First-principles data

Rh5Ti3 in Pbam, no. 55, Pd_Rh center (next to 6 Rh and 6 Ti), 10% Pd | PW91 (remark: doubtful: the average over energy may be far from the value at the Fermi level itself, and can even change the other way) | mean density of states in a window of roughly ±0.4 eV centred on EF 0.531 states/eV per atom
Hg2MgS2Se (11-20) in P3m1, no. 156, 6.4 Å film | HSE06@PBE | EA 4.24 eV
Ag3Au in P-6m2, no. 187, neutral v_Ag center (next to 9 Ag and 3 Au), 36-atom cell | DFT-PBEsol | mean density of states in a window of roughly ±0.4 eV centred on EF 0.315 states/eV per atom
Ga2Al2PNSb2 in P2 | DFT-PBEsol | mean density of states in a window of roughly ±0.4 eV centred on EF 0.244 states/eV per atom | arithmetic mean of the Voigt and Reuss shear moduli 22.56 GPa | aggregate Young's modulus Y (VRH) 61.39 GPa | ω_max(Γ) of the simulation cell 554.6 cm⁻¹ | VRH Poisson's ratio 0.360 | polycrystalline longitudinal elastic wave velocity vl 4.658 km/s
Ti2SiGe in C2/m, (100) surface, 8.7 Å film | DFT-r2SCAN (remark: doubtful: it includes the strain energy of another functional's geometry) | surface energy per unit area 1.04 J/m2
Mg6S3SeTe2 in Pmm2, no. 25, neutral v_Mg center (site 5 of 6), 24-atom cell, from the pure elements | MACE-MPA-0 (machine-learned potential) | ΔEf 4.46 eV
Cl3PY2 in P4/mmm, no. 123, neutral P_i center, 24-atom cell, from the pure elements | DFT-PBEsol | ΔEf 2.10 eV
Bi2InSbTe6 in Cm | PBE+D3(BJ) | formation energy referenced to the C2/m phases of BiSbTe3 and BiInTe3 0.352 meV per atom
D019 Cd3Mg (0001), 12.6 Å film | DFT-r2SCAN (remark: doubtful) | mean density of states in a window of roughly ±0.2 eV centred on EF 0.240 states/eV per atom
Ge2SSe in Pmc2_1, no. 26, two-dimensional (2D) nanosheet, 1 layer | DFT (LDA) | ionization potential 4.89 eV; vs observed: Ge2SSe (alloy, Pnma): ionisation energy 5.6 eV (XPS)
1T-TiTe2 in P-3m1, neutral Te vacancy, 27-atom cell | rev-vdW-DF2 | mean density of states in a window of roughly ±0.4 eV centred on EF 0.651 states/eV per atom
C2PbSi (11-20) in P3m1, no. 156, 8.5 Å film | DFT-PBE | work function φ 4.73 eV
Se4TaV in Cmmm, no. 65 | DFT-PBEsol | net spin moment 0.28 μB/atom
wurtzite AlN (10-10) in P6_3mc, no. 186, 10.8 Å film | HSE06@PBE | calculated VBM–CBM gap 3.86 eV; vs observed: bulk AlN (hexagonal, P63mc): band gap 6.0 eV
CSi6Sn in Pm, no. 6 | DFT-PBEsol | cell volume per atom 18.8 Å^3/atom
In2SeS in P3m1, sheet, 3 layers | HSE06@PBE (remark: doubtful) | EA 4.66 eV
LaLi4Rb (11-20) in P6/mmm, no. 191, 7.8 Å film | AM05 | surface energy per unit area 0.35 J/m2
C3N2Nb4Ta in Amm2, no. 38 | PET-MAD-S 1.6 (machine-learned potential) | E_form -0.81 eV/atom
face-centered cubic Co (111), 14.2 Å film | DFT-PBE | work function φ 4.99 eV; vs observed: Co (fcc, Fm-3m): work function 5 eV
MoW2 in Fmmm, no. 69 | PET-OMat-S (machine-learned potential) | E_form -0.01 eV/atom
TaNiSi in F-43m, (110) surface, 9.9 Å film | DFT-PBEsol | mean density of states in a window of roughly ±0.2 eV centred on EF 0.380 states/eV per atom
CaCdI4 in P2/m, no. 10, two-dimensional (2D) nanosheet, 3 layers | PBE+D3(BJ) | harmonic mean of the directional hole effective masses 0.801 mₑ
LiNbO3, slab cut parallel to the (10-11) plane, about 9 Å thick, with Se for the outermost O | HSE06@PBE | calculated minimum direct band gap 3.457 eV
SeS in P4/mmm, (001) surface, 13.7 Å film | PW91 | mean density of states in a window of roughly ±0.2 eV centred on EF 0.419 states/eV per atom
GeSn in R-3m, no. 166, Ta_Sn center, 1 in 14 | DFT-PBE (remark: doubtful: it includes the strain energy of another functional's geometry) | substitution energy E_sub 3.00 eV
Sn2Si3GeC4 in P3m1 | DFT-PBE | calculated VBM–CBM gap 0.00 eV
LaO8Si2Ta (100) in I-4m2, no. 119, 10.3 Å film | DFT-PBE | calculated minimum direct band gap 3.134 eV
GaAlB2N4 in P3m1, (11-20) surface, 5.7 Å film | DFT-PBEsol | EA 3.06 eV
MgCd2Zn3O6 in P3m1, neutral Cd vacancy (site 2 of 2), 36-atom cell | DFT (LDA) (remark: doubtful: the moment doesn't fit the electron count, so bands are partly filled on this k-mesh) | calculated max. energy gap near EF 0.517 eV | calculated highest occupied to lowest unoccupied eigenvalue gap 0.000 eV
L12 Fe3Ge (111), 8.3 Å film | DFT (LDA) | net spin moment 1.70 μB/atom
O5Ta2 in Cmmm, no. 65, neutral v_Ta center, 28-atom cell, Ta-rich | PET-OMat-S (machine-learned potential) | ΔEf 13.07 eV
α-cristobalite GeO2 in P41212 | DFT-r2SCAN | elastic constant C44 46.69 GPa